Calculated properties

1. Mg<sub>2</sub>AsP<sub>7</sub> (space group P1), -3% axial strain in the [001] direction: r2SCAN meta-GGA energy relative to the unstrained cell 6.917 meV/atom, uniaxial stress, positive in tension -3.631 GPa
2. HfGeO4 (space group I-4m2): DFT-LDA (remark: doubtful: it includes the strain energy of another functional's geometry) formation energy -2.90 eV/atom
3. Ag4SiCS6 (space group Pm): r2SCAN meta-GGA volume 20.4 Å³/atom
4. Ge<sub>2</sub>N<sub>2</sub>O (space group Cmc2<sub>1</sub>), +1.5% axial strain in the [100] direction: r2SCAN meta-GGA volume 14.0 Å³/atom [measured: unstrained Ge2N2O (Cmc21): volume 13.68 Å³/atom (diffraction)]
5. MgTiCdGa (space group Pmmm), (010) in-plane biaxial strain of -1.5%: MACE-MPA-0 (machine-learned potential) energy relative to the unstrained cell 3.609 meV/atom, mean in-plane stress, positive in tension -2.239 GPa
6. Ni<sub>2</sub>AgAl<sub>4</sub> (space group R-3m): MACE-MPA-0 (machine-learned potential) formation energy -0.29 eV/atom
7. CaAl<sub>2</sub>Te<sub>4</sub> (space group I422), (110) in-plane biaxial strain of +3%: HSE06 hybrid DFT calculated smallest direct gap 2.154 eV, hole mass (harmonic mean over directions) 0.512 m_e, energy relative to the unstrained cell 11.50 meV/atom, mean in-plane stress, positive in tension 1.870 GPa
8. Y4HfPt5 (space group P4/mmm): r2SCAN meta-GGA volume 20.6 Å³/atom